| Crystal | Symmetry | Case | Method | Remark | Result | experimental value |
|---|---|---|---|---|---|---|
| YScPd$_2$Ga$_2$ (11$\bar{2}$0) surface | P$\bar{3}$m1 | d$_{slab}$ = 4.4 Å | DFT (PBEsol) | - | theoretical E$_{gap}$ 0.0 eV | - |
| Ca$_5$Zn$_2$Al | Fmmm | neutral zinc on the aluminum site (Zn$_\text{Al}$), 32-atom host supercell, chemical potentials taken from the elemental phases | PET-OMat-S (machine-learned potential) | - | defect formation energy 0.1 eV | - |
| Sr8Ca2B6PN11 | P4mm | - | rSCAN | - | density of electronic states g(E) within roughly 0.4 eV on either side of the Fermi level 0.283 states/eV per atom | - |
| MnGa$_2$S$_3$Te | P1 | neutral gallium on the tellurium site (Ga$_\text{Te}$), 35-atom host supercell, chemical potentials taken from the elemental phases | r2SCAN+rVV10 | doubtful: it includes the strain energy of another functional's geometry | defect formation energy 2.1 eV | - |
| CdHg$_2$S$_3$ (010) surface | Cc | d$_{slab}$ = 18.6 Å | PBEsol+D3(BJ) | - | EA 5.1 eV | - |
| Ir$_3$Co (11$\bar{2}$0) surface | P$\bar{6}$m2 | d$_{slab}$ = 4.0 Å | DFT (PBEsol) | - | mean nearest-neighbour distance 2.426 Å; vertical distance between the film's topmost and bottommost nuclei 2.495 Å; closest atom–atom distance 2.271 Å | - |
| Sc$_2$CS | R$\bar{3}$m | neutral vacancy on the carbon sublattice (V$_\text{C}$), supercell of 28 atoms | DFT-LDA | - | density of electronic states g(E) within roughly 0.4 eV on either side of the Fermi level 0.226 states/eV per atom | - |
| D019 WIr$_3$ | P6$_3$/mmc | nickel-on-tungsten substitution (Ni$_\text{W}$), 1-in-6 replacement | DFT-LDA | - | density of electronic states g(E) within roughly 0.4 eV on either side of the Fermi level 0.703 states/eV per atom; spin polarisation of the electronic states near the Fermi level -5.03 %; total magnetic moment per cell 0.943 μ_B; largest single-site spin moment (m$_{max}$) 0.461 μ_B | - |
| Pt$_3$SeS$_5$ | Cm | 2D form, layer count 1 | r2SCAN+D3(BJ) | doubtful | valence band maximum below the vacuum level 6.3 eV | - |
| Sn$_2$GeSi | P$\bar{3}$m1 | neutral vacancy on the germanium sublattice (V$_\text{Ge}$), 32-atom host supercell, chemical potentials taken from the elemental phases | HSE06 hybrid DFT | doubtful: it includes the strain energy of another functional's geometry | defect formation energy 0.5 eV | - |
| BaLaAuTe$_3$ | Cmcm | neutral vacancy on the gold sublattice (V$_\text{Au}$), supercell of 36 atoms | HSE06 hybrid DFT | - | theoretical largest gap near E$_F$ 1.421 eV; theoretical energy gap between occupied and unoccupied states 0.000 eV | - |
| Ru$_3$CuAl$_4$ | P4/mmm | neutral interstitial oxygen atom (O$_\text{i}$), supercell of 32 atoms | r2SCAN meta-GGA | - | density of electronic states g(E) within roughly 0.4 eV on either side of the Fermi level 0.389 states/eV per atom | - |
| YPd2Zn4 | P42/mnm | neutral Pd vacancy, 28-atom cell | r2SCAN meta-GGA | - | average displacement of first-nearest-neighbor atoms away from the defect site -0.051 Å; maximum change in position of a host atom 0.163 Å | - |
| Rb2AgVSe4 | Fddd | (100) surface, 4.4 Å film | HISS | - | largest single-site spin moment (m$_{max}$) 2.502 μ_B | - |
| MgGa5 | C2/m | (100) surface, 9.1 Å film | TASK | doubtful | density of electronic states g(E) within roughly 0.2 eV on either side of the Fermi level 0.255 states/eV per atom | - |
| FeTeO$_3$F (001) surface | P2$_1$/c | d$_{slab}$ = 6.2 Å | HSE06 hybrid DFT | not the ground state | valence band maximum below the vacuum level 6.4 eV | - |
| Cu$_{15}$In$_4$ | P4/mmm | - | HSE06 hybrid DFT | - | density of electronic states g(E) within roughly 0.4 eV on either side of the Fermi level 0.250 states/eV per atom | - |
| TaTi$_4$C$_5$ (001) surface | I4/m | d$_{slab}$ = 6.5 Å | DFT (PBEsol) | - | electron work function 4.1 eV | - |
| NaPoSe$_2$ | I4$_1$/amd | - | PET-MAD-S 1.6 (machine-learned potential) | - | atomic volume 27 Å3/atom | - |
| Ba$_2$GaSnAs (010) surface | P2$_1$/m | d$_{slab}$ = 4.6 Å | PET-MAD-S 1.6 (machine-learned potential) | - | surface energy 0.6 J m-2 | - |
| TaPt2Si3 | - | (010) film, about 9 Å thick (on the ordered crystal's own axes), with Hf for the outermost Ta | WC | - | theoretical E$_{gap}$ 0.0 eV | - |
| IrPd$_2$Te$_6$ (10$\bar{1}$0) surface | P$\bar{3}$1m | d$_{slab}$ = 6.2 Å | HISS | - | density of electronic states g(E) within roughly 0.2 eV on either side of the Fermi level 0.500 states/eV per atom | - |
| Mn$_2$AgAl$_3$ | P4/mmm | neutral aluminum on the manganese site (Al$_\text{Mn}$), supercell of 24 atoms | HSE06 hybrid DFT | - | density of electronic states g(E) within roughly 0.4 eV on either side of the Fermi level 0.271 states/eV per atom; spin polarisation of the electronic states near the Fermi level -19.88 %; total magnetic moment per cell 22.34 μ_B; largest single-site spin moment (m$_{max}$) 3.572 μ_B | - |
| Sn$_3$TeSe$_3$ | P2$_1$/m | neutral selenium on the tin site (Se$_\text{Sn}$) (next to 4 Se and 2 Te), 28-atom host supercell, chemical potentials taken from the elemental phases | HSE06 hybrid DFT | doubtful: it includes the strain energy of another functional's geometry | defect formation energy 1.2 eV | - |
| Ga4TeS3 | P3m1 | Bi substituting for Te, 1 in 4 | DFT-LDA | doubtful: it includes the strain energy of another functional's geometry | substitution energy 0.8 eV | - |
| Ga3Al2As5 | I-4m2 | (100) surface, 4.0 Å film | DFT (PBEsol) | - | valence band maximum below the vacuum level 5.4 eV | - |
| elpasolite Rb$_2$NaCrF$_6$ (110) surface | - | d$_{slab}$ = 8.9 Å | HSE06 hybrid DFT | - | valence band maximum below the vacuum level 6.9 eV | - |
| Sn$_3$Ge$_5$ | Cm | antimony-on-tin substitution (Sb$_\text{Sn}$) (site 3 of 3), 1-in-12 replacement | LAK | doubtful: it includes the strain energy of another functional's geometry | substitution energy 0.4 eV | - |
| Ba2CaWO6 | C2/m | (010) surface, 8.8 Å film | HSE06 hybrid DFT | - | theoretical E$_{gap}$ 3.7 eV | bulk Ba2CaWO6 (I4/m): band gap 3.6 eV (powder, diffuse reflectance) |
| MgZnIn4Si2N8 | Amm2 | - | MS2 | doubtful: it includes the strain energy of another functional's geometry | enthalpy of mixing ΔH$_{mix}$ from the I$\bar{4}$2m end members MgIn$_2$SiN$_4$ and ZnIn$_2$SiN$_4$ 0.396 meV atom⁻¹ | - |
| Ba$_2$PbB$_6$O$_{12}$ | R$\bar{3}$ | neutral lead on the barium site (Pb$_\text{Ba}$), 42-atom host supercell, chemical potentials taken from the elemental phases | r2SCAN+rVV10 | - | defect formation energy 4.8 eV | - |
| RbMgIrCl6 | P312 | neutral Kr interstitial, 27-atom cell, from the pure elements | SevenNet-0 (machine-learned potential) | - | defect formation energy 1.3 eV | - |